{"compound": "monoclinic TlFeAlF6", "space_group": "C2", "method": "r2SCAN+U", "minimum aluminum–fluorine bond distance d_min [Å]": 1.81, "minimum iron–fluorine bond distance d_min [Å]": 2.07, "minimum thallium–fluorine bond distance d_min [Å]": 2.79}
{"compound": "monoclinic Sr3Pt2Sn4", "space_group": "C2/m", "method": "DFT-r2SCAN", "absorptive part ε2 of the interband dielectric function averaged from 800 to 2500 nm": 19}
{"compound": "monoclinic HgIn2SnBr4", "space_group": "C2/m", "method": "DFT-HSE06", "calculated band-gap energy [eV]": 1.2}
{"compound": "KLiVCl6", "space_group": "C2", "method": "r2SCAN+U+rVV10", "me* [m_0]": 9.10}
{"compound": "rutile-type CoF2", "experiment": "longitudinal speed of sound 5.438 km/s (rutile, 298 K, isotropic Hill average from single-crystal elastic constants, resonance), transverse speed of sound 2.92 km/s (rutile, polycrystal), Debye temperature 428 K (from elastic constants)", "method": "r2SCAN+U", "Pugh ratio (K/G)": 3.71, "longitudinal elastic wave velocity (vl) [km/s]": 5.86, "transverse sound velocity [km/s]": 2.61, "average acoustic velocity [km/s]": 2.94, "T_Debye [K]": 386, "κ_min [W/m·K]": 1.2}
{"compound": "orthorhombic HfTiAuN", "space_group": "Cmcm", "method": "DFT-r2SCAN", "DOS at EF with SOC [per eV per atom]": 0.29}
{"compound": "LiAg2CuCl6", "space_group": "P1", "method": "r2SCAN+U", "minimum copper–chlorine bond distance d_min [Å]": 2.27, "minimum lithium–chlorine bond distance d_min [Å]": 2.43, "minimum silver–chlorine bond distance d_min [Å]": 2.46}
{"compound": "tetragonal Y3CuAg2", "space_group": "P4/mmm", "method": "DFT-r2SCAN", "average Bader volume per Y atom [Å3]": 17.1, "average Bader volume per Cu atom [Å3]": 26.0, "average Bader volume per Ag atom [Å3]": 29.8}
{"compound": "cubic Pd2NiGa", "space_group": "Fm-3m", "method": "DFT-r2SCAN", "average Bader volume per Pd atom [Å3]": 15.8, "average Bader volume per Ni atom [Å3]": 11.0, "average Bader volume per Ga atom [Å3]": 11.3}
{"compound": "orthorhombic Ta3MnFe2", "space_group": "Cmmm", "method": "DFT-r2SCAN", "resistivity × MFP, worst axis [×10⁻¹⁶ Ω m²]": 16.1, "transport spin polarization Pt [%]": 5}
{"compound": "Rh2VIn", "space_group": "P4/mmm", "method": "DFT-r2SCAN", "remark": "With all its spins parallel, the crystal lies 12 meV per spin above this order in r2SCAN, which is far more than in the model. So its spins don't follow the model, and none of these values can be relied on", "asymptotic Curie temperature [K]": 309}
{"compound": "tetragonal TiNb2V", "space_group": "P4/mmm", "method": "DFT-r2SCAN", "absorptive part ε2 of the interband dielectric function averaged from 800 to 2500 nm": 48}
{"compound": "rhombohedral CsKGa2Br8", "space_group": "R-3", "method": "DFT-HSE06", "calculated band-gap energy [eV]": 4.9}
{"compound": "tetragonal LaNiIrGa2", "space_group": "P4/nmm", "method": "DFT-r2SCAN", "per-atom electron population of the occupied La(5d) states": 2.1, "occupied La 5d band center relative to the Fermi level [eV]": -2.82, "per-atom electron population of the occupied La(4f) states": 0.2, "occupied La 4f band center relative to the Fermi level [eV]": -1.84, "per-atom electron population of the occupied Ni(3d) states": 8.9, "occupied Ni 3d band center relative to the Fermi level [eV]": -1.77}
{"compound": "monoclinic Ta2NiGe", "space_group": "P21/m", "method": "DFT-r2SCAN", "per-atom electron population of the occupied Ge(4p) states": 3.2, "occupied Ge 4p band center relative to the Fermi level [eV]": -3.99}
{"compound": "monoclinic Cs3UI2Cl6", "space_group": "C2/m", "method": "r2SCAN+U shifted to the HSE06 gap", "refractive index extrapolated to infinite wavelength": 1.79, "ε_inf": 3.21, "n(589 nm)": 1.76, "zero-frequency electronic birefringence Δn(0)": 0.142, "Δn at 589 nm": 0.263, "photon energy hν at the 1 per micron onset of direct absorption [eV]": 1.73}
{"compound": "BaPt5Ge2", "space_group": "Immm", "method": "DFT-r2SCAN", "plasma frequency ωp [eV]": 3.79, "root-mean-square Fermi velocity [×10⁵ m/s]": 5.53, "bulk resistivity × electron mean free path [×10⁻¹⁶ Ω m²]": 20.2, "ωp,min [eV]": 2.87, "maximum plasma frequency [eV]": 4.61, "ρλ product along the best axis [×10⁻¹⁶ Ω m²]": 14.0}
{"compound": "rhombohedral Sc4Cu2ZnAl", "space_group": "R-3m", "method": "DFT-r2SCAN", "volume [Å3/atom]": 18}
{"compound": "triclinic C2H6N8O3", "space_group": "P-1", "method": "DFT-HSE06", "calculated smallest valence-to-conduction band separation at the same k-point [eV]": 3.02, "calculated band gap including spin-orbit coupling [eV]": 2.96}
{"compound": "orthorhombic Cs2CeInCl6", "space_group": "Pmmn", "method": "r2SCAN+U", "per-atom electron population of the occupied Cs(5p) states": 6.0, "cesium 5p band centre (filled states only, valence band top at zero) [eV]": -8.43, "per-atom electron population of the occupied Ce(5d) states": 1.6, "per-atom electron population of the occupied Ce(4f) states": 1.2, "cerium 4f band centre (filled states only, valence band top at zero) [eV]": -0.20, "per-atom electron population of the occupied In(5s) states": 1.9}
{"compound": "monoclinic C6H2O2F4", "space_group": "P21/c", "method": "DFT-HSE06", "calculated smallest valence-to-conduction band separation at the same k-point [eV]": 4.34, "calculated band gap including spin-orbit coupling [eV]": 4.27}
{"compound": "FeSeO4", "space_group": "Pnma", "method": "r2SCAN+U", "antiferromagnetic-to-paramagnetic transition temperature [K]": 34, "T_ord (mean field) [K]": 40, "asymptotic Curie temperature [K]": -36, "magnon energy bandwidth [meV]": 5.6, "largest spin-wave velocity [km/s]": 2.8, "minimum spin-wave velocity [km/s]": 2.2}
{"compound": "monoclinic ScNb3Mn8", "space_group": "Cm", "method": "DFT-r2SCAN", "per-atom electron population of the occupied Sc(3d) states": 1.9, "occupied Sc 3d band center relative to the Fermi level [eV]": -1.73, "per-atom electron population of the occupied Nb(4d) states": 4.4, "occupied Nb 4d band center relative to the Fermi level [eV]": -1.88, "per-atom electron population of the occupied Mn(3d) states": 5.7, "occupied Mn 3d band center relative to the Fermi level [eV]": -2.85}
{"compound": "Y2Fe14B", "space_group": "P42/mnm", "method": "DFT-r2SCAN", "magnetic moment on the boron atom [μB]": -0.24}
{"compound": "orthorhombic TaReSi", "space_group": "Ima2", "method": "DFT-r2SCAN", "per-atom electron population of the occupied Ta(5d) states": 4.1, "occupied Ta 5d band center relative to the Fermi level [eV]": -3.46, "per-atom electron population of the occupied Re(5d) states": 6.2, "occupied Re 5d band center relative to the Fermi level [eV]": -3.28, "per-atom electron population of the occupied Si(3p) states": 2.9, "occupied Si 3p band center relative to the Fermi level [eV]": -4.79}
{"compound": "orthorhombic KCuZrF7", "space_group": "Cmcm", "method": "r2SCAN+U", "⟨q_Bader⟩(K) [e]": 0.92, "⟨q_Bader⟩(Cu) [e]": 1.46, "⟨q_Bader⟩(Zr) [e]": 2.88, "⟨q_Bader⟩(F) [e]": -0.75}
{"compound": "triclinic CrPO4", "space_group": "P-1", "method": "r2SCAN+U", "minimum phosphorus–oxygen bond distance d_min [Å]": 1.49, "minimum chromium–oxygen bond distance d_min [Å]": 1.89}
{"compound": "monoclinic MgPd2Zn3", "space_group": "C2/m", "method": "DFT-r2SCAN", "interband imaginary permittivity ε″ at 0.5 eV": 136, "interband imaginary permittivity ε″ at 0.75 eV": 76, "interband imaginary permittivity ε″ at 1 eV": 34, "interband imaginary permittivity ε″ at 1.25 eV": 19, "interband imaginary permittivity ε″ at 1.5 eV": 15, "interband imaginary permittivity ε″ at 2 eV": 11}
{"compound": "orthorhombic Pt2GaSn", "space_group": "Pnma", "method": "DFT-r2SCAN", "interband imaginary permittivity ε″ at 0.5 eV": 70, "interband imaginary permittivity ε″ at 0.75 eV": 36, "interband imaginary permittivity ε″ at 1 eV": 23, "interband imaginary permittivity ε″ at 1.25 eV": 21, "interband imaginary permittivity ε″ at 1.5 eV": 17, "interband imaginary permittivity ε″ at 2 eV": 13}
{"compound": "orthorhombic La3Ti2TaO11", "space_group": "Pmc21", "method": "DFT-r2SCAN", "calculated band-gap energy [eV]": 3.3}
{"compound": "BaZn4", "space_group": "I4/mmm", "method": "DFT-r2SCAN", "shortest Zn–Zn bond length [Å]": 2.58, "minimum barium–zinc bond distance d_min [Å]": 3.49}
{"compound": "monoclinic SrPt2In2", "space_group": "P21/m", "method": "DFT-r2SCAN", "L*": 84, "a* (CIELAB colour)": -2, "b* value": 9, "CIE 1976 a,b chroma": 10}